Computed values

HgTe [F-43m], at 4 GPa by DFT (r2SCAN) => calculated band gap Eg 0.00 eV; vs measured: HgTe (F-43m) at ambient pressure: band gap = 0 eV (a semimetal, at an unstated temperature)
BaWSe4 [I4_1/amd], (001) biaxial strain, ε = -2% by hybrid DFT (HSE06) => calculated band gap Eg 1.61 eV
KLu2NbO6 [R3] by DFT-PBEsol => calculated band gap Eg 3.60 eV
Bi2In2S5O [P1] by evGW0@r²SCAN => calculated band gap Eg 2.05 eV